Calculated properties

At the r2SCAN level, TiCr$_{2}$NbO$_{8}$ in C222, orthorhombic (under 1.5 GPa pressure) shows a DOS within ~0.4 eV of E$_{F}$ of 0.182 states/eV per atom, a spin polarization ratio near the Fermi energy of 100 % and a largest on-site spin moment of 2.479 Bohr magnetons.
According to r2SCAN, Ru$_{4}$Co$_{4}$Si$_{3}$Ge in Pm, monoclinic has a net magnetic moment μ of 0.4 μB/atom.
According to r2SCAN, In$_{3}$GaAs$_{2}$Sb$_{2}$ in Pmm2, orthorhombic (+0.5% [010] uniaxial strain) has a strain energy per atom of 0.200 meV/atom and a stress along the uniaxial loading direction (positive for tension) of 0.377 GPa.
According to PBEsol, W$_{2}$O$_{5}$ in C2/c, monoclinic (-1% equibiaxial strain in (001)) has a volume of 12 Å3/atom.
At the LDA level, Pd$_{6}$PTe$_{2}$ in I4mm, tetragonal (remark: doubtful: it includes the strain energy of another functional's geometry) shows a formation enthalpy of -0.2 eV/atom.
According to r2SCAN, In3Al2B2N7 in I4mm (at 9 GPa) has a ΔV/V$_{0}$ of -6.100 %.
At the OFR2 level, Ba$_{2}$Ag$_{2}$Te$_{2}$Se in C2/m, monoclinic shows an electron band mass of 0.51 mₑ.
According to LDA, Ag$_{3}$POSe$_{3}$ in Cm, monoclinic has a theoretical VBM–CBM gap of 0.0 eV.
According to GLLB-SC, Zn$_{3}$V$_{2}$O$_{8}$ in R$\bar{3}$m, rhombohedral (ε$_{biax}$ = +2% in the (0001) plane, all other strains zero) has a theoretical minimum direct band gap of 4.731 eV. Experiment gives unstrained Zn3V2O8 (Cmce) a band gap of 2.96 eV (powder, UV-vis absorption edge with integrating sphere).
At the BLYP level, IrCu$_{4}$Al$_{7}$ in Cmm2, orthorhombic (under 16 GPa pressure) shows a DOS within ~0.4 eV of E$_{F}$ of 0.299 states/eV per atom.
According to r²SCAN+rVV10, ZrPt$_{4}$S$_{7}$Se$_{3}$ in P3m1, trigonal (+1.6% equibiaxial strain in (0001)) has an ε$_{zz}$ (z normal to the (0001) plane) of -2.415 %.
According to SevenNet-0 (machine-learned potential), PdAu$_{3}$Sn$_{6}$ in P3m1, trigonal has a volume of 24 Å3/atom.
At the MS-PBEl level, BaAg$_{2}$CuF$_{8}$ in I$\bar{4}$, tetragonal shows a DOS within ~0.4 eV of E$_{F}$ of 0.227 states/eV per atom, a spin polarization ratio near the Fermi energy of 17.20 % and a largest on-site spin moment of 0.718 Bohr magnetons.
According to B3PW91, In$_{3}$AlAs$_{2}$Sb$_{2}$ in P$\bar{4}$m2, tetragonal (+1.2% [100] uniaxial strain) has a theoretical VBM–CBM gap of 0.7 eV.
At the RPA@r²SCAN level, TiV$_{2}$Cu in P4mm, tetragonal shows a formation enthalpy of 0.0 eV/atom.
At the r2SCAN level, Mg$_{2}$PdAl in P4/mmm, tetragonal (-3.6% [100] uniaxial strain) shows a volume of 17 Å3/atom.
According to TASK, CdBH5 in C2/c (on the lattice of ZnBH5) has a theoretical VBM–CBM gap of 3.5 eV.
According to HSE06, YScSb in I4/mmm has a theoretical VBM–CBM gap of 0.0 eV.
According to r2SCAN, Li$_{2}$HgSiSe$_{3}$Te in Cm, monoclinic (remark: doubtful: it includes the strain energy of another functional's geometry) has a formation enthalpy of -0.8 eV/atom.
According to r²SCAN+D3(BJ), CaTiCl$_{6}$ in R$\bar{3}$m, rhombohedral (remark: doubtful: it relaxed to a cell whose proportions differ from the given one's by over 8%) has a static k value of 6.
At the PBEsol level, MgCoCl$_{3}$I in P1, triclinic (remark: doubtful) shows a directionally averaged hole effective mass (harmonic mean) of 9.333 mₑ.
At the rev-vdW-DF2 level, gamma-H$_{4}$NI shows a bulk modulus K of 12 GPa. Experimentally, H4NI (8-coordinate, Pm-3m) has a bulk modulus of 18.8 GPa (8-coordinate polymorph).
According to PET-OMAD-S (machine-learned potential), LaInS$_{2}$ in R$\bar{3}$m, rhombohedral (under 1.5 GPa pressure) has a volume of 26 Å3/atom.
At the r²SCAN+rVV10 level, AlVCl$_{4}$I$_{2}$ in C2/m, monoclinic shows a directionally averaged hole effective mass (harmonic mean) of 2.200 mₑ and a largest on-site spin moment of 1.878 Bohr magnetons.
At the PBEsol level, BaSrGa$_{2}$H$_{10}$ in Imm2, orthorhombic shows a volume of 12 Å3/atom.
At the PET-OMat-S (machine-learned potential) level, BeHg$_{4}$Se$_{5}$ in I$\bar{4}$, tetragonal (+1.6% equibiaxial strain in (100)) shows a volume of 28 Å3/atom.
At the SCAN level, V$_{2}$AlC in R3m, rhombohedral (remark: doubtful: it includes the strain energy of another functional's geometry) shows a formation enthalpy of -0.6 eV/atom. Experiment gives V2AlC (P63/mmc) a formation enthalpy of -188.3 kJ/mol (298 K, from measured equilibrium temperature).
According to PBEsol+DMFT, BaMoSbO$_{6}$ in P$\bar{3}$1c, trigonal has a long-time d-shell moment in the paramagnet (maximum over sites) of 0.680 Bohr magnetons and a maximum equal-time d-shell moment of 1.622 Bohr magnetons.
At the HSE06 level, TiW$_{2}$Al$_{6}$ in C222, orthorhombic shows a theoretical VBM–CBM gap of 0.0 eV.
At the PET-OMat-S (machine-learned potential) level, Mg3CdGeO6 in R3m shows a Hill shear modulus of 23.29 GPa, a Young's modulus (Voigt–Reuss–Hill average) of 65.26 GPa, a C$_{11}$ of 148.0 GPa, a C$_{12}$ of 94.24 GPa, a C$_{13}$ of 74.15 GPa and a C$_{33}$ of 212.8 GPa.
At the r2SCAN level, La5Ag4Cd in P4/mmm (+2% biaxial strain in the (001) plane, other dimensions held) shows a DOS within ~0.2 eV of E$_{F}$ of 0.909 states/eV per atom and an average in-plane stress (tensile positive) of 2.117 GPa.
At the HSE06 level, Li$_{4}$Au$_{3}$Sb in I4/mmm, tetragonal shows a theoretical VBM–CBM gap of 0.0 eV.